Calculated properties

compound	symmetry	system	experimental value	functional	remark	result
YPtAl	P6̄2m	-	-	WC	-	formation energy from the elements -1.1 eV atom⁻¹
TiCu	P4/nmm	(001) in-plane biaxial strain of -4.5%, no out-of-plane cell relaxation	-	PET-MAD-S 1.6 (machine-learned potential)	without LO-TO splitting	ω_max(Γ) 342 cm^-1
CdZnO₂	R3̄m	-	-	PBE	-	volume 12 Å³ per atom
AuZn	Pm-3m	on the lattice of AuCd	-	LDA	-	density of states within about 0.2 eV of the Fermi energy 0.256 states/eV per atom; average vF 14.59 10⁵ m/s
ZrO2	Pca21	-	a = 5.26, b = 5.068, c = 5.077 Å (diffraction, on the paper's own axes); ZrO2 (baddeleyite, P21/c): density 5.69 g/cm³ (specific gravity of pigment)	PBE	-	ρ_calc 5.874 g/cm3; average distance from each atom to its closest neighbor 2.077 Å; a 5.324 Å; unit cell dimension b 5.101 Å; c lattice constant 5.130 Å; shortest Zr–X distance (X any atom) 2.047 Å
SrNiMn₃O₈	R3̄m	-	-	PBE+U	-	formation energy from the elements -2.0 eV atom⁻¹
Cu	Fm-3m	-	bulk modulus 137.3 GPa (fcc, 300 K, resonant ultrasound spectroscopy)	PBE	-	bulk elastic modulus 138 GPa
Ba3HfZr2O9	Cmmm	+3% biaxial strain in the (001) plane	-	PBEsol	-	total energy per atom referenced to zero strain 26.89 meV atom⁻¹; direction-averaged in-plane stress σip (positive for tension) 9.459 GPa
TaNbN₂	P6̄	-	-	PET-MAD-S 1.6 (machine-learned potential)	-	bulk elastic modulus 266 GPa
Cr5Te8	C2/m	-	-	PBE	-	density of states within about 0.4 eV of the Fermi energy 0.328 states/eV per atom; spin polarization near the Fermi level 19.38 %; highest spin moment of any atom 3.311 Bohr magnetons
NbV3O8	Immm	-	-	PBEsol	-	net spin moment 0.3 μ_B/atom
RuCu₃Al₈	C222	ε_biax = +2% in the (010) plane	-	LDA	-	density of states within about 0.4 eV of the Fermi energy 0.407 states/eV per atom; direction-averaged in-plane stress σip (positive for tension) 2.865 GPa
FeNiH4	Cmmm	-	-	PBE	-	formation energy from the elements 0.2 eV atom⁻¹
sodium aurate (NaAuO₂)	C2/m	-	-	PBEsol	-	volume 13 Å³ per atom
HgZn₃S₂Te₂	P3m1	ε_biax = -1% in the (0001) plane	-	PBEsol	-	a 4.053 Å; c lattice constant 13.82 Å; ρ_calc 6.046 g/cm3; average distance from each atom to its closest neighbor 2.448 Å; shortest Hg nearest-neighbour distance 2.491 Å; longest Hg bond length in the first coordination shell 2.747 Å
MnTe	P63/mmc	+1% biaxial strain in the (0001) plane	-	SevenNet-l3i5 (machine-learned potential)	doubtful: it relaxed to a cell whose proportions differ from the given one's by over 8%	total energy per atom referenced to zero strain 1.360 meV atom⁻¹; direction-averaged in-plane stress σip (positive for tension) 0.963 GPa
HfZr₃S₈	C222	-	-	LDA	-	lowest optical phonon frequency at Γ (imaginary shown as negative) 30.47 cm^-1
SnSi₄Ge₁₁	Pm	-	-	MACE-MPA-0 (machine-learned potential)	-	formation energy from the elements 0.0 eV atom⁻¹
InAlN2	P3m1	+1% biaxial strain in the (0001) plane	-	r²SCAN+D3(BJ)	without LO-TO splitting	ω_max(Γ) 723 cm^-1
GaAl₂Sb₃	P3m1	pressure: 3 GPa	-	PBEsol	-	lowest optical phonon frequency at Γ (imaginary shown as negative) 39.70 cm^-1
PdAuBi8	C222	-1% biaxial strain in the (100) plane	-	r2SCAN	-	density of states within about 0.2 eV of the Fermi energy 0.563 states/eV per atom; total energy per atom referenced to zero strain 1.733 meV atom⁻¹; direction-averaged in-plane stress σip (positive for tension) -0.853 GPa
RuV₂NbO₈	Cm	-	-	PBE	doubtful: it includes the strain energy of another functional's geometry	formation energy from the elements -2.1 eV atom⁻¹
titanium nitride (TiN)	-	ε_biax = +3.6% in the (001) plane	-	SevenNet-l3i5 (machine-learned potential)	without LO-TO splitting	ω_max(Γ) 540 cm^-1
MoReS₂Te₂	Pm	-	-	r²SCAN+rVV10	doubtful: it includes the strain energy of another functional's geometry	formation energy from the elements -0.4 eV atom⁻¹
Co2Ni2SiGe	Pm	+1.5% uniaxial strain along [001], other dimensions held	-	PBE	-	total energy per atom referenced to zero strain 2.394 meV atom⁻¹; tension-positive uniaxial stress 4.278 GPa
Mn₂Co₂PdNi₃	Pmm2	-	-	PBEsol	-	ρ_calc 9.410 g/cm3; average distance from each atom to its closest neighbor 2.456 Å; a 3.571 Å; unit cell dimension b 3.575 Å; c lattice constant 7.054 Å; Mn-site bond length averaged over the 12 nearest neighbours 2.516 Å
IrS2	P-3m1	-	IrS2 (Pnma): volume 16.54 Å³/atom (diffraction)	LDA	-	volume 16 Å³ per atom
CsAsI₄	Cmmm	-	-	PBEsol	-	calculated electronic band gap 1.0 eV
Eu₆Al₂₂Sn	Fm3̄m	-	-	PBE+U	-	a 13.64 Å
YFe₂Si₂	I4/mmm	ε_biax = -1% in the (001) plane	-	PW91	-	density of states within about 0.2 eV of the Fermi energy 0.965 states/eV per atom
PdNiAg₂	Pmmm	ε_biax = +1.6% in the (010) plane	-	r2SCAN	-	density of states within about 0.2 eV of the Fermi energy 0.674 states/eV per atom; spin polarization near the Fermi level -56.15 %; highest spin moment of any atom 0.859 Bohr magnetons
WSeTe	-	two-dimensional crystal	-	PBE	-	a 3.440 Å; average distance from each atom to its closest neighbor 2.622 Å; vertical distance between the top and bottom atoms 3.506 Å; shortest W nearest-neighbour distance 2.565 Å; longest W bond length in the first coordination shell 2.737 Å